Task: estimate the HSE06 result for W3Nb [Immm] (remark: without LO-TO splitting).
Answer: highest zone-center phonon 270 cm-1

Q: What does DSH give for ZrSn2S3Se3 [P3m1] (at 1 GPa)?
A: The computed band gap is 1.5 eV.

Task: estimate the r2SCAN+SOC result for PdIrTa6 [I4/mmm].
Answer: volume 17 Å³/atom

Task: estimate the HSE06 result for beta-MoGe2 (sheared by +1.5% between the [001] and [100] axes).
Answer: density of states within about 0.2 eV of the Fermi level 0.072 states/eV per atom, energy relative to the unstrained cell 1.864 meV/atom and shear stress 2.683 GPa

Task: estimate the GGA-PBEsol result for ZrTiSb [I4mm].
Answer: elastic constant C13 76.99 GPa, elastic constant C33 218.2 GPa, elastic constant C44 71.39 GPa, Drude plasma energy (mean over directions) 3.224 eV, Drude plasma energy (in the basal plane) 2.757 eV and Drude plasma energy (along c) 3.998 eV

Q: What does MACE-MPA-0 (machine-learned potential) give for In3BN3P [P3m1] ((11-20) biaxial strain, ε = +2%)?
A: The energy relative to the unstrained cell is 6.586 meV/atom and the mean in-plane stress, positive in tension is 3.389 GPa.

Experiment gives unstrained CdSnAs2 (chalcopyrite, I-42d) a band gap of 0.26 eV (298 K).
Q: What does HISS give for chalcopyrite CdSnAs2 [I-42d] (-1.5% biaxial strain in the (100) plane, other dimensions held)?
A: The computed band gap is 0.8 eV.

Measurements on unstrained SnS (orthorhombic layered Pmcn, Pnma) find a smallest direct gap of 1.29 eV (300 K, polarised photoluminescence).
Q: What does HSE06 give for α-SnS [Pnma] (-2% axial strain in the [001] direction)?
A: The computed smallest direct gap is 1.698 eV.

Task: estimate the PET-MAD-S 1.6 (machine-learned potential) result for In2Au5Ag [I4/mmm].
Answer: formation energy -0.1 eV/atom

Task: estimate the BEEF-vdW result for MgBeSi2As4 [I-42m] (in the unit cell of BeMgGe2As4).
Answer: lowest optical phonon at the zone centre (negative if imaginary) 97.45 cm⁻¹

Q: What does r²SCAN give for ZnMoSc2 [P4/mmm]?
A: The density of states within about 0.2 eV of the Fermi level is 1.182 states/eV per atom and the mean Fermi velocity is 3.527 10⁵ m/s.

Task: estimate the r²SCAN result for Mg3Ga2O6 [R3m] (-2.4% biaxial strain in the (0001) plane, other dimensions held).
Answer: energy relative to the unstrained cell 16.66 meV/atom and mean in-plane stress, positive in tension -10.68 GPa

Task: estimate the GGA-PBEsol result for HgPb3Se3Te [R3m] (at 4 GPa).
Answer: volume 25 Å³/atom

Q: What does TM give for TiLaN2 [P4/mmm] (in the unit cell of LaMoN2)?
A: The density of states within about 0.2 eV of the Fermi level is 0.477 states/eV per atom and the mean Fermi velocity is 2.856 10⁵ m/s.

Task: estimate the r²SCAN result for AlGaN2 [Pmn21] (remark: without LO-TO splitting).
Answer: highest zone-center phonon 737 cm-1

Q: What does r²SCAN give for Cd3MgS4 [I-42m]?
A: The formation energy is -1.0 eV/atom.

Task: estimate the GGA-PBEsol result for ZnRu2V [P4/mmm].
Answer: elastic constant C13 197.3 GPa, elastic constant C33 293.9 GPa, elastic constant C44 96.72 GPa, Poisson's ratio (Hill average) 0.331, longitudinal speed of sound in a polycrystal 6.028 km/s and transverse speed of sound in a polycrystal 3.027 km/s

Task: estimate the rVV10 result for CrAu3 [Pm-3m].
Answer: volume 18 Å³/atom

Q: What does HSE06 give for La4PAsBiSb [P2/m]?
A: The computed band gap is 0.0 eV.

Task: estimate the GGA-PBEsol result for Cd2CsRbAs2 [P-3m1].
Answer: lowest optical phonon at the zone centre (negative if imaginary) 36.76 cm⁻¹

Q: What does r²SCAN give for Sn2ZrTiSb2 [P4mm]?
A: The formation energy is -0.4 eV/atom.

Q: What does r²SCAN give for ZrSnICl5 [P1]?
A: The elastic Debye temperature is 126.7 K.

Task: estimate the HSE06+BSE result for Cs3TeO4Cl [P-43m].
Answer: binding energy of the lowest direct exciton 2.801 eV and energy of the lowest bright exciton 3.297 eV

Q: What does PET-OMat-S (machine-learned potential) give for LaAuAl [Imm2]?
A: The elastic Debye temperature is 216.2 K.